Within r²SCANh, Ag4Bi2O5 (No. 52) (remark: without LO-TO splitting) is found to have a top optical phonon of 621 cm⁻¹.

Within r²SCAN, CaIrB (No. 62) is found to have a volume of 18.7 Å³ per atom.

CaZnSn2As4 (I-4) was studied in r²SCAN+rVV10, where its lattice thermal conductivity along a at 300 K by the Boltzmann equation in r2SCAN equals 1.67 W/(m K), its lattice thermal conductivity along b at 300 K by the Boltzmann equation in r2SCAN equals 1.67 W/(m K), its lattice thermal conductivity along c at 300 K by the Boltzmann equation in r2SCAN equals 1.45 W/(m K), its free path beyond which half of the heat is carried at 300 K by the Boltzmann equation in r2SCAN equals 7.0 nm, its mean lattice thermal conductivity with one isotope of each element at 300 K by the Boltzmann equation in r2SCAN equals 1.60 W/(m K) and its share of the heat-carrying phonons' scattering that is by four-phonon collisions at 300 K by the Boltzmann equation in r2SCAN equals 13.2 %.

CaZnTeSe (No. 156) was studied in r²SCAN+rVV10, where its energy of formation equals -1.29 eV per atom.

In2MoO6 (No. 136) was studied in r²SCANh, where its electronic permittivity equals 5.30, its lowest optical vibration at Γ equals 60 cm⁻¹ and its highest vibration at Γ, with the longitudinal shift equals 833 cm⁻¹.

When LaNi5 (P6/mmm) is measured, the bulk modulus is 137.4 GPa (ultrasound). Within r²SCAN, Reuss's bound at 300 K, CaCu5-type LaNi5 is found to have a Reuss bulk modulus at 300 K by r2SCAN of 139.0 GPa.

Hf6FeGa2 (No. 189) was studied in r²SCAN, where its width of the hyperbolic range of photon energy equals 0.00 eV, its chroma C* equals 2, its lightness L* equals 75, its redness a* equals -1, its yellowness b* equals -1 and its least plasma energy over polarisations equals 1.58 eV.

Zn2GeSiN4 (No. 31) was studied in r²SCAN, where its shear modulus equals 111 GPa and its Young's modulus equals 282 GPa.

Ag2V2O7 (No. 2) was studied in r²SCAN+U, where its bulk modulus equals 55 GPa.

Si2BP (No. 122) was studied in HSE06 with spin-orbit coupling where it matters, over all directions, where its mean electron mass equals 0.32 electron masses.

Within r²SCAN, ThMn4Al8 (No. 139) is found to have a shear modulus of 75 GPa and a Young's modulus of 178 GPa.

Measurements on ZnSiAs2 (I-42d) find a band gap of 1.74 eV. chalcopyrite ZnSiAs2 (I-42d) was studied in TASK, where its computed band gap equals 1.95 eV.